Calculated properties

| Formula | Space group | Case | experiment | Theory | Calculated VBM–CBM gap [eV] |
|---|---|---|---|---|---|
| orthorhombic lithium indium disulfide | Pna21, orthorhombic | r²SCAN-relaxed geometry | band gap 3.56 eV (298 K) | an optimally tuned hybrid with spin-orbit coupling | 4.01 |
| alpha-elemental tin | Fd-3m, cubic | r²SCAN-relaxed geometry | band gap 0.0 eV (α, 0 K) | HSE06 | 0.00 |
| iridarsenite (iridium diarsenide) | P21/c, monoclinic | r²SCAN-relaxed geometry | optical gap 1.0 eV (300 K, direct, approximate) | DD-r²SCANH with spin-orbit coupling | 1.12 |
| Ba5In4Te4S7 | Imm2 | - | band gap 2.13 eV (optical absorption edge) | GGA-PBEsol | 1.21 |